How well do first-principles methods describe CdHPO3 (R-3)?

Volume
- lab: 12.26 Å³/atom (293 K, diffraction)
- calculated, DFT-r2SCAN: 12.4 Å³/atom